Computed values

Crystal  Space group  System  Functional  Remark  Result  measured
Ba3In2O5Cl2  I4/mmm  -  r²SCAN  -  lattice parameter a 4.254 Å; cell parameter along the c axis 25.13 Å  a = 4.236, c = 24.929 Å (diffraction)
Y3RhAl3Sn2  P-62m  (10-10) surface, 6.2 Å film  r²SCAN  -  workfunction 3.65 eV  -
SrCa2N2  P-3m1  (11-20) surface, 7.9 Å film  r²SCAN  -  E_vac − E_VBM 2.74 eV  -
Ba2CaTeO6  Fm-3m  (110) surface, 5.9 Å film  r²SCAN  -  surface energy per unit area 1.21 J m-2  -
TiIrPt2  P4/mmm  -  HSE  -  density of states within about 0.4 eV of the Fermi energy 0.416 states/eV per atom  -
La3RuIn  R3c  Ag substituting for In, 1 in 6  HSEsol  -  density of states within about 0.4 eV of the Fermi energy 0.607 states/eV per atom  -
TiMo2  P-3m1  (10-11) surface, 8.9 Å film  r²SCAN  -  workfunction 3.86 eV  -
Ta5V4Mo  Cm  -  GGA-PBEsol  -  enthalpy of formation -0.01 eV atom⁻¹  -
Mo3S2Se4  -  sheet  HISS  doubtful  E_vac − E_VBM 5.86 eV  -
ZnCd5Se3S3  Pm  -  GGA-PBEsol  -  ρ 5.222 g cm⁻³; average nearest-neighbor distance 2.488 Å; lattice parameter a 7.213 Å; unit-cell edge length b 4.156 Å; cell parameter along the c axis 10.19 Å; β angle of the conventional unit cell 90.05 degrees  -
MgZr2 (10-11)  C2/m  13.7 Å thick layer  GGA-PBEsol  -  surface energy per unit area 1.41 J m-2  -
MgNbPd6  P4/mmm  -  BEEF-vdW  -  density of states within about 0.4 eV of the Fermi energy 0.513 states/eV per atom  -